Computed values

trigonal Mo2C in P-3m1, trigonal; r2SCAN meta-GGA; bulk modulus 283 GPa; vs measured: Mo2C (Pbcn): bulk modulus = 307 GPa (by high-pressure x-ray diffraction)
tetragonal Ba2MgCu3P4 in P-4m2, tetragonal; PET-OMAD-S (machine-learned potential); bulk modulus 74 GPa
orthorhombic Cr2NiB2 in Immm, orthorhombic; MACE-MPA-0 (machine-learned potential); bulk modulus 275 GPa
trigonal K2ScInO4 in P-3m1, trigonal, superlattice with a 1 + 1 repeat; SevenNet-0 (machine-learned potential); bulk modulus 91 GPa
ScInN2 in Pmm2, 3 + 3 superlattice; r2SCAN meta-GGA; bulk modulus 144 GPa
orthorhombic HfTi2N in Cmc21, orthorhombic; SevenNet-0 (machine-learned potential); bulk modulus 125 GPa
monoclinic CrMnAsP in Pm, monoclinic, superlattice with a 1 + 1 repeat; SevenNet-0 (machine-learned potential); bulk modulus 130 GPa
MoWBC2 in Imm2, 1 + 1 superlattice; PET-MAD-S 1.6 (machine-learned potential); bulk modulus 318 GPa